In the lab, AlN (P63mc) shows an electronic permittivity of 4.6. In the lab, AlN (wurtzite, P63mc) shows a refractive index of 2.2 (300 K). At the PBE level, AlN (space group Fm-3m) shows an average ε∞ of 5.223, a n_avg (long-wavelength limit, mean over directions) of 2.285 and a birefringence (ne − no) of 0.000.
At the rev-vdW-DF2 level, cubic Li3Y (space group Fm-3m, #225) shows a D(E) averaged from about 0.2 eV below to about 0.2 eV above EF of 1.147 states/eV per atom, an avg. Fermi velocity vF of 2.925 10⁵ m/s, a C11 of 20.60 GPa, a C12 of 22.64 GPa and a C44 of 4.82 GPa.
According to PBE, trigonal AlGa2PAs2 (space group P3m1, #156) has a bulk modulus K of 68 GPa.
According to r2SCAN, hexagonal ordered TiSe0.5S0.5 (space group P-6m2, #187) has a D(E) averaged from about 0.2 eV below to about 0.2 eV above EF of 0.598 states/eV per atom and an avg. Fermi velocity vF of 2.370 10⁵ m/s.
At the PBEsol+D3 level, rhombohedral AlInCdO4 (space group R3m, #160) (+1% strain applied along the [11-20] axis) (remark: doubtful: the differences between the cells may be largely numerical noise or rounding) shows a hole conductivity effective mass (directional harmonic mean) of 2.716 m_e.
According to rSCAN, simple cubic antimony has a D(E) averaged from about 0.2 eV below to about 0.2 eV above EF of 0.460 states/eV per atom and an avg. Fermi velocity vF of 16.53 10⁵ m/s.
At the r2SCAN level, trigonal InScBN3 (space group P-3m1, #164) (remark: doubtful) shows a D(E) averaged from about 0.4 eV below to about 0.4 eV above EF of 0.183 states/eV per atom.
According to PBE, tetragonal ordered Sr0.5Ca0.5HfO3 (space group P4/mmm, #123) (remark: doubtful: it includes the strain energy of another functional's geometry) has a formation enthalpy of -3.3 eV per atom.
According to r2SCAN, trigonal YGa2InN4 (space group P3m1, #156) has a hole conductivity effective mass (directional harmonic mean) of 0.699 m_e.
According to PBEsol, rhombohedral SnGa2BaO6 (space group R32, #155) has a theoretical density of 6.909 g/cm³, a nearest-neighbor distance averaged over all atoms of 2.022 Å, a cell parameter a of 5.474 Å, a cell length c of 13.65 Å and a mean Ga-site bond distance (CN = 6) of 2.015 Å.
According to PBE+D3(BJ), trigonal ordered In0.5Ga0.5Se (space group P3m1, #156) has a formation enthalpy of -0.5 eV per atom.
At the r2SCAN level, cubic BeCo2Ti (space group Fm-3m, #225) shows a calculated bandgap energy of 0.0 eV.
According to r2SCAN, orthorhombic ordered In0.6Al0.4As0.4Sb0.6 (space group Imm2, #44) (remark: doubtful: it includes the strain energy of another functional's geometry) has a formation enthalpy of -0.3 eV per atom.
According to PBEsol, lonsdaleite (carbon) (space group P63/mmc, #194) has a frequency of the lowest Γ-point optical mode (negative values denote imaginary frequencies) of 518.4 cm-1.
At the PBE level, hexagonal Fe3Li2TeO8 (space group P63mc, #186) (pressurized to 1.5 GPa) shows a relative volume change of -1.426 %.
According to LDA, hexagonal PbAlCr4C2 (space group P-6m2, #187) (using the Cr4AlGeC2 cell parameters) has a D(E) averaged from about 0.2 eV below to about 0.2 eV above EF of 0.842 states/eV per atom, a degree of spin polarisation around EF of -1.43 % and a largest single-site spin moment (m_max) of 0.512 Bohr magnetons.
According to PBE, trigonal HgSbS2 (space group P3m1, #156) has a cell volume per atom of 30 Å³ per atom.
At the PBE+U level, orthorhombic CrGdB3C (space group Pbam, #55) shows a cell volume per atom of 10 Å³ per atom.
According to PBEsol, trigonal AgLaOSe (space group P3m1, #156) (remark: without LO-TO splitting) has a highest-frequency Γ mode without LO–TO splitting of 296 cm-1.
At the optB88-vdW level, NbMoS4 (space group Pm) shows a formation enthalpy of -1.2 eV per atom.
According to HSE06, delafossite CuInO2 (space group R-3m, #166) has a calculated Eg (direct) of 2.407 eV.
At the PET-OMAD-S (machine-learned potential) level, monoclinic AlGa2As3 (space group Cc, #9) shows a formation enthalpy of -0.3 eV per atom.
According to SevenNet-l3i5 (machine-learned potential), InGa2Al3As6 (space group Cm) has a formation enthalpy of -0.4 eV per atom.
At the PBEsol level, monoclinic Cd4ZrCaSb4 (space group P2/m, #10) ((001) plane strained biaxially by -1.5%) shows a calculated bandgap energy of 0.0 eV.
At the LDA level, PtTl4 (space group Im-3m) shows a D(E) averaged from about 0.2 eV below to about 0.2 eV above EF of 0.557 states/eV per atom.
In the lab, NiPS3 (C2/m) shows an ordered moment of 1.05 μB (for Ni, by neutron diffraction). According to r2SCAN+rVV10, monoclinic NiPS3 (nickel phosphorus trisulfide) (space group C2/m, #12) has a largest single-site spin moment (m_max) of 1.417 Bohr magnetons.
At the r2SCAN level, trigonal InBN2 (space group P3m1, #156) shows an average electron effective mass of 0.20 m_e.
In experiments on unstrained SiC (6H, P63mc), the electron mass is 0.69 m_e. According to PBEsol+D3(BJ), 6H-silicon carbide ((0001) plane strained biaxially by +1%) has an average electron effective mass of 0.45 m_e.
According to PBE, orthorhombic Ni2Zr3Si3 (space group Cmcm, #63) has a formation enthalpy of -0.9 eV per atom.
According to rev-vdW-DF2, hexagonal WNbS2Te2 (space group P-6m2, #187) has a cell volume per atom of 22 Å³ per atom.
Measurements on unstrained InN (P63mc) find a volume of 15.39 Å³/atom (diffraction). At the WC level, InN (indium nitride) (+1.6% strain applied along the [0001] axis) shows a cell volume per atom of 16 Å³ per atom.
According to PBEsol, tetragonal SiO2 (silica) (space group I41/amd, #141) (remark: doubtful) has a relative total energy (C2/c phase taken as zero) of 109.6 meV atom⁻¹.